Li3N [P6/mmm] (-1.2% biaxial strain in the (0001) plane) was studied in PBE0, where its calculated minimum direct band gap equals 2.919 eV. C18H4F4N4S4 [P-1] (at 4.5 GPa) was studied in HISS, where its calculated minimum direct band gap equals 2.319 eV and its directionally averaged hole effective mass (harmonic mean) equals 1.195 m_e. PbGeBr4 [P2/m, no. 10] was studied in DD-r²SCANH, where its calculated minimum direct band gap equals 3.697 eV. beta-acetonitrile (C2H3N) [Cmc21] (at 4 GPa) was studied in r²SCAN+D3(BJ), where its calculated minimum direct band gap equals 6.535 eV. Within WC, CsVN2 [Fd-3m] (+1% uniaxial strain along [110]) is found to have a calculated minimum direct band gap of 0.565 eV. Within HSE06, AuCu3S2 [R32, no. 155] (uniaxial ε_[0001] = +4.5%, ε⊥ = 0) is found to have a calculated minimum direct band gap of 1.978 eV. GaSiP [R3m, no. 160] was studied in HSE06, where its calculated minimum direct band gap equals 2.072 eV and its directionally averaged hole effective mass (harmonic mean) equals 0.273 m_e. selenium monosulfide [P1, no. 1] (under 6 GPa) was studied in MGGAC, where its calculated minimum direct band gap equals 1.954 eV. BaKP [F-43m, no. 216] (+2.4% (110) biaxial strain, out-of-plane dimension fixed) was studied in QSGW, where its calculated minimum direct band gap equals 2.545 eV. Within HSE06, InB3N2P2 [Pmm2, no. 25] (+1.5% (010) biaxial strain) is found to have a calculated minimum direct band gap of 0.819 eV and a median energy of optical transitions of 2.738 eV. carbon diselenide [Pbcn, no. 60] was studied in HSE06, where its calculated minimum direct band gap equals 2.885 eV. Within HSEsol, C18H16S2 [P21/c] (at 4.5 GPa) is found to have a calculated minimum direct band gap of 3.218 eV. Within HSE12, In3YLa2S6 [C2/m, no. 12] (+0.75% (010) biaxial strain) is found to have a calculated minimum direct band gap of 2.504 eV. Within HSE06, Zn7PbO8 [P3m1, no. 156] is found to have a calculated minimum direct band gap of 3.223 eV. SnH2Br2 [C2/c, no. 15] was studied in GW (G₀W₀@HSE06), where its calculated minimum direct band gap equals 6.148 eV. CF5NS2 [P-1, no. 2] (-1% (100) biaxial strain) was studied in LDA, where its calculated minimum direct band gap equals 3.350 eV. Si2GeO6 [C222, no. 21] was studied in LDA, where its calculated minimum direct band gap equals 4.646 eV. CsKLaBiS4 [P2/m] was studied in PBEsol, where its calculated minimum direct band gap equals 2.160 eV. CIn4Cl6O [R3m, no. 160] (under 1 GPa) was studied in evGW0@PBEsol, where its calculated minimum direct band gap equals 3.383 eV. Ta2InYO8 [P2, no. 3] (keeping the LaYTa2O8 lattice) was studied in r²SCAN+rVV10, where its calculated minimum direct band gap equals 3.692 eV. Zn2Cd2S3Se [P3m1, no. 156] (keeping the Mg2Zn2S3Se lattice) was studied in LDA, where its calculated minimum direct band gap equals 1.266 eV. Within HSE06, Y3AlTe6 [R-3] is found to have a calculated minimum direct band gap of 1.745 eV. Ga3Al3Sb2PAs3 [Cm] (-1.5% uniaxial strain along [100]) was studied in GW (G₀W₀@r²SCAN), where its calculated minimum direct band gap equals 1.849 eV. Within HSE06+D3(BJ), Te2As2Se [R-3m, no. 166] is found to have a calculated minimum direct band gap of 0.847 eV. Within LC-ωPBE, VSrAsO6 [P312, no. 149] (keeping the BaVAsO6 lattice) is found to have a calculated minimum direct band gap of 8.555 eV. Within rVV10, C8H8I4 [P21/c] (+2% uniaxial strain along [010]) is found to have a calculated minimum direct band gap of 2.284 eV. Within HSE06, ZnHgMg3S5 [R3m, no. 160] (+1% (11-20) biaxial strain) is found to have a calculated minimum direct band gap of 2.182 eV, an E_strained − E_unstrained of 1.350 meV per atom and an avg. in-plane stress (+ = tension) of 1.003 GPa. Within HSE06, wurtzite magnesium telluride (-4.5% [11-20] uniaxial strain) is found to have a calculated minimum direct band gap of 3.127 eV, a directionally averaged hole effective mass (harmonic mean) of 0.494 m_e, an E_strained − E_unstrained of 8.581 meV per atom and a uniaxial normal stress (compression negative) of -1.832 GPa. Experimentally, unstrained MgTe (β, wurtzite, P63mc) has a band gap of 3.49 eV (direct). Within HSE06, In2AgAsSe2 [I-4m2, no. 119] is found to have a calculated minimum direct band gap of 0.570 eV and a directionally averaged hole effective mass (harmonic mean) of 0.161 m_e. Within evGW@r²SCAN, tin dibromide [Pnma, no. 62] is found to have a calculated minimum direct band gap of 3.850 eV. In experiments on SnBr2 (Pnma), the band gap is 3.4 eV (powder, 300 K, diffuse reflectance). C10H20MgO12 [P-1, no. 2] (under 0.5 GPa) was studied in HSE06+D3(BJ), where its calculated minimum direct band gap equals 4.236 eV. Al5As4Sb [I-4] (+2.25% uniaxial strain along [001]) was studied in r²SCAN, where its calculated minimum direct band gap equals 1.960 eV.